HSE predicts that SiC (Pnma) has a theoretical band gap of 3.3 eV. Experimentally, SiC (2H, P63mc) has a band gap of 3.33 eV (indirect, exciton gap).
HSE gives LiZn2InSeS3 (P2/m) a theoretical band gap of 2.6 eV.
r²SCAN gives dinickel boride (I4/mcm) a theoretical band gap of 0.0 eV. When it is measured, the band gap is 0 eV (metallic, no gap).
HSE predicts that LuBiMg2O6 (R3) has a theoretical band gap of 3.1 eV.
r²SCAN gives CsAgTe (Pmma) a theoretical band gap of 1.9 eV.
r²SCAN predicts that PdTiF6 (R-3) has a theoretical band gap of 2.3 eV.
HSE gives NaSbTe2 (Fd-3m) a theoretical band gap of 1.4 eV. When NaSbTe2 (alloy, Fm-3m) is measured, the band gap is 0.47 eV.
HSE predicts that Ag3(SO4)4 (P-1) has a theoretical band gap of 1.7 eV.
HSE gives wulfenite (PbMoO4) (I41/a) a theoretical band gap of 3.6 eV.
r²SCAN predicts that calcium scandium silicate (Ia-3d) has a theoretical band gap of 4.8 eV.
r²SCAN predicts that Ba3Pt2TiO9 (P63/mmc) has a theoretical band gap of 2.0 eV.
GW (G₀W₀@r²SCAN) gives diphosphorus pentoxide (P41212) a theoretical band gap of 8.0 eV. Experiment gives P2O5 (amorphous) an optical gap of 8.6 eV (UV absorption edge).
r²SCAN predicts that MgHfSi2O7 (Imma) has a theoretical band gap of 3.9 eV.
DD-RSH-CAM predicts that Mg2Ti3O8 (P63mc) has a theoretical band gap of 5.8 eV.
HSE predicts that CaCu12Be5Ge6Se24 (C2) has a theoretical band gap of 1.0 eV.
r²SCAN+rVV10 predicts that Ba6Al2Se9 (I4/m) has a theoretical band gap of 2.5 eV.
G0W0 with spin-orbit coupling gives HgMo2Te4 (P-3m1) a theoretical band gap of 1.2 eV.
B3LYP gives Rh15Ir(BO3)16 (R-3) a theoretical band gap of 2.9 eV.
r²SCAN gives VRu2Ir (Cmcm) a theoretical band gap of 0.0 eV.
HSE gives TlLaCu6Al8O24 (Pm-3) a theoretical band gap of 2.9 eV.
HSE gives Cs2Sr3Ti4O11F2 (Fmm2) a theoretical band gap of 2.6 eV.
HSE06+D3 gives MgAl2Te2Se2 (R-3m) a theoretical band gap of 2.6 eV.
HSE gives MgHg2Te3 (Cc) a theoretical band gap of 1.1 eV.
GGA-PBEsol gives BaSrCa5Bi2SiO6 (Cmcm) a theoretical band gap of 0.9 eV.